First-principles data

[DFT (r2SCAN)] Na4Zn2TiSnS2Se6 (Cm): average volume per atom = 24.7 Å^3/atom
[SevenNet-l3i5 (machine-learned potential)] Sc3MgO (Pm-3m): average volume per atom = 18.0 Å^3/atom
[PET-OMat-S (machine-learned potential)] CoPtCu3 (Cm): average volume per atom = 12.7 Å^3/atom
[r2SCAN+D3(BJ)-ATM] RhAl3S6 (R-3): average volume per atom = 17.3 Å^3/atom
[DFT (PBEsol)] MgPrPtIn3 (Pmma): average volume per atom = 22.2 Å^3/atom
[hybrid DFT (HSE06)] La2ZnVO6 (R-3): average volume per atom = 12.0 Å^3/atom
[PET-MAD-S 1.6 (machine-learned potential)] SrLaAu3 (Cmcm): average volume per atom = 26.8 Å^3/atom
[DFT (PBEsol)] Sc6GeTe5 (C2/m): average volume per atom = 23.8 Å^3/atom
[PET-OMAD-S (machine-learned potential)] Ta2NbV3Ge4 (Amm2): average volume per atom = 15.0 Å^3/atom
[PET-MAD-S 1.6+D3(BJ) (machine-learned potential)] In2S3 (indium sulfide) (Imm2): average volume per atom = 25.8 Å^3/atom; vs measured: In2S3 (R-3c): volume = 21.83 Å³/atom (diffraction)
[PET-OMAD-S+D3(BJ) (machine-learned potential)] ordered HgSe0.5Te0.5 (P3m1): average volume per atom = 30.6 Å^3/atom
[DFT (r2SCAN)] SrMg5Se5S (Cm): average volume per atom = 21.6 Å^3/atom